First-principles data

PBEsol predicts that In2ZnGeO6 (I4/m, No. 87) (remark: doubtful: the gap is so narrow that the bands may be inverted) has a mean electron mass of 0.85 m_e. CHGNet 0.3.0 (machine-learned potential) gives a 2D sheet of WTe2 (in-plane strain: +1.6%, biaxial) (remark: without LO-TO splitting) a top optical phonon of 177 cm-1. TPSS gives AgLi (Pm-3m, No. 221) (at the lattice parameters of MgAg) a density of states within about 0.2 eV of the Fermi level of 0.297 states/eV per atom and a mean Fermi velocity of 10.12 10⁵ m/s. PBE gives TaSiC2 (P3m1, No. 156) an energy of formation of 0.1 eV/atom. In experiments on FeNi (P4/mmm), a = 2.533, c = 3.582 Å (tetrataenite, tetraauricupride type, primitive tetragonal cell, Z=1). In experiments on FeNi (tetrataenite, P4/mmm), the density is 8.275 g/cm³ (calculated from cell). PBE gives L10 FeNi (P4/mmm, No. 123) a density of 8.371 g/cm³, a mean distance to the nearest neighbour of 2.518 Å, a lattice constant a of 2.518 Å, a lattice constant c of 3.585 Å and a shortest distance from Ni to another atom of 2.518 Å. EAM (force field) gives Al2NiCo (P21, No. 4) (uniaxial strain ∥ [100]: -2%) an energy relative to the unstrained cell of 2.235 meV/atom and a uniaxial stress, positive in tension of -3.979 GPa. PBE predicts that NbC (P63/mmc, No. 194) (remark: without LO-TO splitting) has a top optical phonon of 665 cm-1. SevenNet-0 (machine-learned potential) gives RuZrPb2O6 (P4/mmm, No. 123) a volume of 14 Å³/atom. MS2 predicts that SiGe (P-3m1) has a volume of 21 Å³/atom. LDA gives Al2Cu3Ag3 (Pmm2, No. 25) a volume of 14 Å³/atom. r2SCAN predicts that ilmenite SnMgO3 has a volume of 11 Å³/atom. PET-OMAD-S (machine-learned potential) gives HfTiSi2C4 (P3m1) a volume of 12 Å³/atom. PBEsol gives NiPdFe2 (P4/mmm, No. 123) ((001) plane strained biaxially by -1.5%) a density of states within about 0.2 eV of the Fermi level of 0.616 states/eV per atom, a spin polarisation near the Fermi level of -43.46 %, a largest spin moment on one atom of 2.720 μB, an energy relative to the unstrained cell of 5.971 meV/atom and a mean in-plane stress, positive in tension of -5.073 GPa. PBEsol gives AlGa3InP5 (R3m, No. 160) ((0001) plane strained biaxially by +2.25%) a mean electron mass of 0.16 m_e. As measured, unstrained VBiO4 (I41/amd) has a volume of 14.63 Å³/atom (diffraction). LDA predicts that dreyerite (VBiO4) (uniaxial strain ∥ [110]: -2.4%) has a volume of 14 Å³/atom. vdW-DF-cx gives WO2 (Pa-3, No. 205) a density of states within about 0.4 eV of the Fermi level of 0.983 states/eV per atom. r2SCAN+rVV10 gives K2PbSnI6 (P4/mmm) an energy of formation of -1.2 eV/atom. PBEsol gives YAlBN3 (P3m1) a lowest optical phonon at the zone centre (negative if imaginary) of -193.0 cm⁻¹, a mean electronic relative permittivity of 6.944, a long-wavelength refractive index (mean over directions) of 2.635 and a birefringence (extraordinary less ordinary index) of -0.261. LDA gives NiCu (R-3m, No. 166) (at the lattice parameters of PdNi) a mean Fermi velocity of 2.962 10⁵ m/s and a largest spin moment on one atom of 0.085 μB. When CdF2 (Fm-3m) is measured, the electronic permittivity is 2.4 and the refractive index is 1.53 (at 5500 nm). PBEsol gives cubic CdF2 a mean electronic relative permittivity of 2.901, a long-wavelength refractive index (mean over directions) of 1.703 and a birefringence (extraordinary less ordinary index) of 0.000. LDA gives a 2D sheet of Ga2SeS (in-plane strain: -1%, biaxial) an energy relative to the unstrained cell of 2.210 meV/atom and a mean in-plane stress, positive in tension of -1.128 N/m. MACE-MPA-0 (machine-learned potential) predicts that GaIn2P2As (Imm2, No. 44) has a bulk modulus of 67 GPa. In the lab, unstrained CdTe (F-43m) shows a band gap of 1.45 eV (bulk). HSE06 predicts that CdTe (uniaxial strain ∥ [001]: -1%) has a calculated smallest direct gap of 1.141 eV. Measurements on P3N5 (Imm2) find a = 2.613, b = 12.872, c = 4.4 Å (diffraction, on the paper's own axes). Measurements on unstrained P3N5 (γ, Imm2) find a density of 3.65 g/cm³. LDA gives γ-P3N5 ((001) plane strained biaxially by -2.4%) a lattice constant a of 2.547 Å, a lattice constant b of 12.50 Å, a lattice constant c of 4.392 Å, a density of 3.871 g/cm³, a mean distance to the nearest neighbour of 1.655 Å and a shortest distance from N to its first shell of neighbours of 1.566 Å. PET-OMat-S+D3(BJ) (machine-learned potential) gives CaPb2I6 (P3m1, No. 156) ((0001) plane strained biaxially by -0.75%) an energy relative to the unstrained cell of 0.400 meV/atom and a mean in-plane stress, positive in tension of -0.214 GPa. MACE-MPA-0+D3(BJ) (machine-learned potential) gives Ti2ZrHfO8 (Pmm2, No. 25) (uniaxial strain ∥ [001]: +1.2%) a volume of 13 Å³/atom. HSE06@PBE gives Zn5Mg3S7Se (P3m1, No. 156) ((11-20) plane strained biaxially by -2%) a calculated band gap of 2.8 eV. PBEsol gives Ni9Pt2Fe (P4/mmm, No. 123) ((110) plane strained biaxially by +1%) a calculated band gap of 0.0 eV. PBE gives CoPtOSe (R3m, No. 160) (remark: doubtful) a density of states within about 0.2 eV of the Fermi level of 0.450 states/eV per atom. PBE predicts that Pt3Pd3CoMn (Pmm2, No. 25) (+4.5% [010]/[100] shear strain) has a calculated band gap of 0.0 eV. PBE predicts that Si2GeSn (R3m, No. 160) (uniaxial ε_[11-20] = -1.5%, ε⊥ = 0) has a density of states within about 0.2 eV of the Fermi level of 0.070 states/eV per atom, an energy relative to the unstrained cell of 2.162 meV/atom and a uniaxial stress, positive in tension of -1.743 GPa. When MnS (Fm-3m) is measured, the volume is 17.82 Å³/atom (diffraction). PBEsol gives MnS (Fm-3m, No. 225) (remark: not the ground state) a volume of 15 Å³/atom.